{"formula": "zinc blende ZnSe", "xc": "PBEsol", "a-axis length [Å]": 5.638, "density ρ [g cm⁻³]": 5.350, "mean nearest-neighbour distance [Å]": 2.441, "shortest Se–neighbor distance in the first coordination shell [Å]": 2.441, "maximum first-shell bond length around selenium [Å]": 2.441, "observed": "a = 5.668 Å (cubic, 300 K), density = 5.26 g/cm³ (300 K)"}
{"formula": "antifluorite Na2O", "xc": "PBEsol", "a-axis length [Å]": 5.529, "density ρ [g cm⁻³]": 2.435, "mean nearest-neighbour distance [Å]": 2.394, "mean bond length at the Na site for 4-fold coordination [Å]": 2.394, "observed": "a = 5.561 Å (antifluorite), density = 2.36 g/cm³"}
{"formula": "MgZnO2", "sg": "P-6m2", "case": "-2% biaxial strain in the (0001) plane", "xc": "PBEsol", "a-axis length [Å]": 3.402, "c [Å]": 4.365, "density ρ [g cm⁻³]": 4.618, "mean nearest-neighbour distance [Å]": 1.964, "shortest Mg–neighbor distance in the first coordination shell [Å]": 1.964, "maximum first-shell bond length around magnesium [Å]": 2.182}
{"formula": "beta-ZrNCl", "case": "at 4.5 GPa", "xc": "PBE+D3(BJ)", "a-axis length [Å]": 3.565, "c [Å]": 26.18, "density ρ [g cm⁻³]": 4.864, "mean nearest-neighbour distance [Å]": 2.311, "shortest Cl–neighbor distance in the first coordination shell [Å]": 2.717, "maximum first-shell bond length around chlorine [Å]": 3.034, "observed": "ZrNCl (R-3m) at ambient pressure: a = 3.605, c = 27.672 Å (single crystal, single-crystal X-ray diffraction)"}
{"formula": "zinc blende InP", "case": "+2.4% uniaxial strain along [111]", "xc": "PBEsol", "a-axis length [Å]": 5.908, "density ρ [g cm⁻³]": 4.700, "mean nearest-neighbour distance [Å]": 2.552, "shortest In–neighbor distance in the first coordination shell [Å]": 2.552, "maximum first-shell bond length around indium [Å]": 2.576, "average strain perpendicular to the loading direction [%]": -0.543, "observed": "unstrained InP (F-43m): density = 4.791 g/cm³ (300 K); unstrained InP (cubic, F-43m): a = 5.869 Å"}
{"formula": "Ni2ScSi2", "sg": "I4/mmm, No. 139", "xc": "PBEsol", "a-axis length [Å]": 3.776, "c [Å]": 9.516, "density ρ [g cm⁻³]": 5.348, "mean nearest-neighbour distance [Å]": 2.382, "observed": "a = 3.806, c = 9.579 Å (tetragonal)"}
{"formula": "SnInAuPd2", "sg": "P3m1, No. 156", "xc": "r2SCAN", "a-axis length [Å]": 4.454, "c [Å]": 5.621, "density ρ [g cm⁻³]": 11.06, "mean nearest-neighbour distance [Å]": 2.695}
{"formula": "ferroelectric NbLiO3", "xc": "PBEsol", "a-axis length [Å]": 5.133, "c [Å]": 13.81, "density ρ [g cm⁻³]": 4.674, "mean nearest-neighbour distance [Å]": 1.917, "observed": "a = 5.148 Å (trigonal, single crystal), density = 4.7 g/cm³ (single crystal, Li-deficient)"}
{"formula": "hcp Zn", "case": "+1.2% biaxial strain in the (0001) plane", "xc": "PBEsol", "a-axis length [Å]": 2.665, "c [Å]": 4.600, "density ρ [g cm⁻³]": 7.673, "mean nearest-neighbour distance [Å]": 2.665, "shortest Zn–neighbor distance in the first coordination shell [Å]": 2.665, "maximum first-shell bond length around zinc [Å]": 2.767, "observed": "unstrained Zn (P63/mmc): a = 2.665, c = 4.947 Å (293 K); unstrained Zn (hexagonal close-packed, P63/mmc): density = 7.14 g/cm³"}
{"formula": "macedonite (TiPbO3)", "xc": "PBEsol", "a-axis length [Å]": 3.862, "density ρ [g cm⁻³]": 7.925, "mean nearest-neighbour distance [Å]": 1.991, "shortest Pb–neighbor distance in the first coordination shell [Å]": 2.493, "maximum first-shell bond length around lead [Å]": 2.783, "observed": "a = 3.904, c = 4.152 Å (tetragonal perovskite, 300 K), density = 7.82 g/cm³ (macedonite, tetragonal perovskite)"}
{"formula": "AlB2-type MgB2", "xc": "PBEsol", "a-axis length [Å]": 3.066, "c [Å]": 3.491, "density ρ [g cm⁻³]": 2.684, "mean nearest-neighbour distance [Å]": 2.009, "shortest Mg–neighbor distance in the first coordination shell [Å]": 2.486, "maximum first-shell bond length around magnesium [Å]": 2.486, "observed": "a = 3.09, c = 3.53 Å (AlB2 type), density = 2.57 g/cm³"}
{"formula": "cubic BAs", "sg": "F-43m", "case": "at 6 GPa", "xc": "PBEsol", "a-axis length [Å]": 4.718, "density ρ [g cm⁻³]": 5.421, "mean nearest-neighbour distance [Å]": 2.043, "shortest As–neighbor distance in the first coordination shell [Å]": 2.043, "maximum first-shell bond length around arsenic [Å]": 2.043, "volume change [%]": -3.849, "observed": "BAs (cubic, F-43m) at ambient pressure: a = 4.777 Å (298 K); BAs (zincblende, F-43m) at ambient pressure: density = 5.22 g/cm³ (300 K)"}
{"formula": "WTa2N3", "sg": "P-62m, No. 189", "xc": "PBEsol", "a-axis length [Å]": 5.151, "c [Å]": 2.887, "density ρ [g cm⁻³]": 14.71, "mean nearest-neighbour distance [Å]": 2.047}
{"formula": "CoAl3", "sg": "P4/mmm", "xc": "PBEsol", "a-axis length [Å]": 2.731, "c [Å]": 7.441, "density ρ [g cm⁻³]": 4.186, "mean nearest-neighbour distance [Å]": 2.520}
{"formula": "Hf2Ge", "sg": "I4/mcm, No. 140", "case": "-0.75% biaxial strain in the (001) plane", "xc": "PBEsol", "a-axis length [Å]": 6.496, "c [Å]": 5.284, "density ρ [g cm⁻³]": 12.80, "mean nearest-neighbour distance [Å]": 2.739, "shortest Hf–neighbor distance in the first coordination shell [Å]": 2.788, "maximum first-shell bond length around hafnium [Å]": 3.471, "observed": "unstrained Hf2Ge (CuAl2 type, I4/mcm): a = 6.58, c = 5.37 Å"}
{"formula": "Cr", "sg": "Im-3m", "xc": "PBEsol", "a-axis length [Å]": 2.813, "density ρ [g cm⁻³]": 7.762, "mean nearest-neighbour distance [Å]": 2.436, "observed": "a = 2.87 Å (bcc, 298 K), density = 7.19 g/cm³ (at STP)"}
{"formula": "GaSrSiH", "sg": "P3m1, No. 156", "case": "+1% biaxial strain in the (0001) plane", "xc": "PBEsol", "a-axis length [Å]": 4.191, "c [Å]": 4.796, "density ρ [g cm⁻³]": 4.244, "shortest Sr–neighbor distance in the first coordination shell [Å]": 2.454, "maximum first-shell bond length around strontium [Å]": 2.454, "out-of-plane strain ε_⊥ for the (0001) orientation [%]": -0.918, "observed": "unstrained GaSrSiH (P3m1): a = 4.188, c = 5.003 Å (diffraction)"}
{"formula": "LaOCl", "sg": "P4/nmm, No. 129", "case": "at 1.5 GPa", "xc": "PBEsol", "a-axis length [Å]": 4.051, "c [Å]": 6.784, "density ρ [g cm⁻³]": 5.679, "mean nearest-neighbour distance [Å]": 2.594, "shortest Cl–neighbor distance in the first coordination shell [Å]": 3.065, "maximum first-shell bond length around chlorine [Å]": 3.363, "observed": "LaOCl (P4/nmm) at ambient pressure: density = 5.41 g/cm³; LaOCl (PbFCl type, P4/nmm) at ambient pressure: a = 4.109, c = 6.865 Å"}
{"formula": "NiRu", "sg": "R-3m, No. 166", "xc": "PBEsol", "a-axis length [Å]": 2.587, "c [Å]": 12.45, "density ρ [g cm⁻³]": 11.02, "mean nearest-neighbour distance [Å]": 2.557}
{"formula": "ordered Ge0.5Si0.5C", "sg": "P-6m2, No. 187", "case": "-3% uniaxial strain along [1-100]", "xc": "PBE+D3(BJ)", "a-axis length [Å]": 3.100, "density ρ [g cm⁻³]": 3.661, "mean nearest-neighbour distance [Å]": 1.799, "shortest Ge–neighbor distance in the first coordination shell [Å]": 1.801, "maximum first-shell bond length around germanium [Å]": 1.814, "average strain perpendicular to the loading direction [%]": 0.514}
{"formula": "GaYN2", "sg": "P3m1, No. 156", "xc": "PBEsol", "a-axis length [Å]": 3.519, "c [Å]": 5.450, "density ρ [g cm⁻³]": 5.302, "mean nearest-neighbour distance [Å]": 2.020, "shortest Y–neighbor distance in the first coordination shell [Å]": 2.155, "maximum first-shell bond length around yttrium [Å]": 2.309}
{"formula": "SnNi2Mg", "sg": "Fm-3m, No. 225", "xc": "r2SCAN", "a-axis length [Å]": 6.110, "density ρ [g cm⁻³]": 7.583, "mean nearest-neighbour distance [Å]": 2.646, "observed": "a = 6.109 Å (Cu2AlMn type (L21))"}
{"formula": "α-Zr2N2S", "xc": "PBEsol", "a-axis length [Å]": 3.594, "c [Å]": 6.371, "density ρ [g cm⁻³]": 5.650, "mean nearest-neighbour distance [Å]": 2.258, "shortest Zr–neighbor distance in the first coordination shell [Å]": 2.123, "maximum first-shell bond length around zirconium [Å]": 2.168, "observed": "a = 3.605, c = 6.421 Å (powder, diffraction)"}
{"formula": "LiBSiO4", "sg": "I-4, No. 82", "xc": "PBEsol", "a-axis length [Å]": 4.407, "c [Å]": 6.837, "density ρ [g cm⁻³]": 2.747, "mean nearest-neighbour distance [Å]": 1.575, "shortest Li–neighbor distance in the first coordination shell [Å]": 2.016, "maximum first-shell bond length around lithium [Å]": 2.016, "observed": "a = 4.379, c = 6.778 Å (single crystal, single-crystal diffraction)"}
{"formula": "ordered In0.5Al0.5P", "sg": "P3m1, No. 156", "case": "-1.5% biaxial strain in the (0001) plane", "xc": "PBEsol", "a-axis length [Å]": 3.937, "c [Å]": 6.635, "density ρ [g cm⁻³]": 3.799, "mean nearest-neighbour distance [Å]": 2.397, "shortest Al–neighbor distance in the first coordination shell [Å]": 2.358, "maximum first-shell bond length around aluminum [Å]": 2.392}
{"formula": "ZnSiN2", "sg": "P3m1", "case": "-2% biaxial strain in the (0001) plane", "xc": "PBEsol", "a-axis length [Å]": 2.980, "c [Å]": 5.254, "density ρ [g cm⁻³]": 4.993, "mean nearest-neighbour distance [Å]": 1.766, "shortest Zn–neighbor distance in the first coordination shell [Å]": 1.926, "maximum first-shell bond length around zinc [Å]": 2.069}
{"formula": "VTi2CN2", "sg": "I4mm, No. 107", "xc": "r2SCAN", "a-axis length [Å]": 2.978, "c [Å]": 12.69, "density ρ [g cm⁻³]": 5.509, "mean nearest-neighbour distance [Å]": 2.072}
{"formula": "ZnTe", "sg": "F-43m", "case": "at 1.5 GPa", "xc": "PBEsol", "a-axis length [Å]": 6.013, "density ρ [g cm⁻³]": 5.895, "mean nearest-neighbour distance [Å]": 2.604, "shortest Te–neighbor distance in the first coordination shell [Å]": 2.604, "maximum first-shell bond length around tellurium [Å]": 2.604, "volume change [%]": -2.703, "observed": "ZnTe (F-43m) at ambient pressure: density = 5.64 g/cm³ (300 K); ZnTe (cubic, F-43m) at ambient pressure: a = 6.104 Å (300 K)"}
{"formula": "ScLiS2", "sg": "R-3m, No. 166", "case": "+1.5% uniaxial strain along [1-100]", "xc": "PBEsol", "a-axis length [Å]": 3.685, "c [Å]": 17.92, "density ρ [g cm⁻³]": 2.768, "mean nearest-neighbour distance [Å]": 2.571, "shortest S–neighbor distance in the first coordination shell [Å]": 2.558, "maximum first-shell bond length around sulfur [Å]": 2.640, "observed": "unstrained ScLiS2 (R-3m): a = 3.687 Å (powder diffraction)"}
{"formula": "AlB2-type TaB2", "sg": "P6/mmm, No. 191", "case": "at 6 GPa", "xc": "PBEsol", "a-axis length [Å]": 3.071, "c [Å]": 3.265, "density ρ [g cm⁻³]": 12.62, "mean nearest-neighbour distance [Å]": 1.985, "shortest B–neighbor distance in the first coordination shell [Å]": 1.773, "maximum first-shell bond length around boron [Å]": 1.773, "observed": "TaB2 (hexagonal, P6/mmm) at ambient pressure: a = 3.1, c = 3.3 Å, density = 12620 kg/m³"}
{"formula": "NiB", "sg": "Cmcm, No. 63", "case": "-1.2% biaxial strain in the (100) plane", "xc": "PBEsol", "a-axis length [Å]": 2.935, "b lattice parameter [Å]": 7.219, "c [Å]": 2.933, "density ρ [g cm⁻³]": 7.430, "mean nearest-neighbour distance [Å]": 1.912, "shortest B–neighbor distance in the first coordination shell [Å]": 1.770, "observed": "NiB (oC8, Cmcm): a = 2.93 Å (on the paper's own axes); unstrained NiB (CrB type, Cmcm): density = 7.13 g/cm³"}
{"formula": "TaN", "sg": "P-62m, No. 189", "xc": "PBEsol", "a-axis length [Å]": 5.179, "c [Å]": 2.896, "density ρ [g cm⁻³]": 14.44, "mean nearest-neighbour distance [Å]": 2.076, "shortest Ta–neighbor distance in the first coordination shell [Å]": 2.037, "maximum first-shell bond length around tantalum [Å]": 2.153, "observed": "a = 5.191, c = 2.906 Å (ε, hexagonal), density = 14.1 g/cm³ (hexagonal, directly measured, not X-ray density)"}